DFT results

We ran r2SCAN+rVV10 on NaInO2 (R-3m) and found that its electron effective mass m* is 0.31 mₑ. We ran r2SCAN+rVV10 on Rb2PdS2 (Immm) and found that its m*$_{DOS}$,e is 3.45 mₑ, its lightest principal electron mass is 0.51 mₑ, its maximum directional electron effective mass is 12.79 mₑ, its energy separation to the next conduction band at the CBM is 2.95 eV, its valence-band DOS effective mass is 3.75 mₑ and its lowest hole effective mass in any crystal direction is 0.74 mₑ. We ran HSE06 on SnLi$_{2}$TeO$_{6}$ (R3, rhombohedral) and found that its V/N is 10.3 Å³/atom. Experimentally, SnLi2TeO6 (Pnn2) has a volume of 10.89 Å³/atom (diffraction). We ran r2SCAN+rVV10 on TlLi$_{3}$N (P3m1, trigonal) and found that its solar absorptance of a flat surface is 44 %, its plasmonic quality factor −ε$_{1}$/ε$_{2}$ at 1550 nm is 0.00, its reflectance (1550 nm) is 39 % and its difference in %R between polarizations (λ = 1550 nm) is 10 points.